Computed values

Q: What does PET-OMat-S (machine-learned potential) give for AuSnSb (space group #216)?
A: The average volume per atom is 26.8 Å³/atom.

Task: estimate the r2SCAN result for RbLi2InF6 (space group #148).
Answer: average volume per atom 15.8 Å³/atom

Q: What does MACE-MPA-0 (machine-learned potential) give for Nb2V2Si3 (space group C2/m)?
A: The average volume per atom is 14.4 Å³/atom.

Task: estimate the PBEsol result for MoRhCo6 (space group P4/mmm).
Answer: average volume per atom 11.2 Å³/atom

Q: What does r2SCAN+rVV10 give for C10H10Cl2HgN6O2 (space group #2) (under an applied pressure of 3 GPa)?
A: The average volume per atom is 9.5 Å³/atom.
Measurements on C10H10Cl2HgN6O2 (P-1) at ambient pressure find a volume of 11.54 Å³/atom (298 K, diffraction).

Task: estimate the PBEsol result for Cd5Hg3Se6Te2 (space group #160).
Answer: average volume per atom 29.8 Å³/atom

Q: What does r2SCAN give for wurtz-stannite Cu2CdSiS4?
A: The average volume per atom is 19.1 Å³/atom.
As measured, it has a volume of 19.24 Å³/atom (diffraction).

Task: estimate the LDA result for Pb2CdS3 (space group #139) (under biaxial strain of +0.5% in the (110) plane).
Answer: average volume per atom 23.3 Å³/atom

Task: estimate the PET-MAD-S 1.6 (machine-learned potential) result for rock salt zinc monoselenide (under an applied pressure of 2 GPa).
Answer: average volume per atom 18.3 Å³/atom
As measured, ZnSe (F-43m) at ambient pressure has a volume of 22.76 Å³/atom (diffraction).

Task: estimate the r2SCAN+rVV10 result for Sc2TaFe2 (space group #65).
Answer: average volume per atom 17.0 Å³/atom

Task: estimate the r2SCAN result for ZrRuSi (space group P4/nmm).
Answer: average volume per atom 17.0 Å³/atom
Measurements on ZrRuSi (P-62m) find a volume of 15.78 Å³/atom (diffraction).

Q: What does r2SCAN+SOC give for W3Co2Al3 (space group #189) (under biaxial strain of +2.4% in the (11-20) plane)?
A: The average volume per atom is 14.6 Å³/atom.

Q: What does r2SCAN give for Hg3Al2Se6 (space group #146)?
A: The average volume per atom is 27.9 Å³/atom.

Task: estimate the r2SCAN result for NiCu4 (space group #84).
Answer: average volume per atom 11.2 Å³/atom

Q: What does LDA give for NbV7C8 (space group #156)?
A: The average volume per atom is 9.7 Å³/atom.

Task: estimate the r2SCAN result for TiCu2Al (space group #225) (under biaxial strain of +2.4% in the (111) plane).
Answer: average volume per atom 13.9 Å³/atom
In the lab, unstrained TiCu2Al (Fm-3m) shows a volume of 13.66 Å³/atom (diffraction).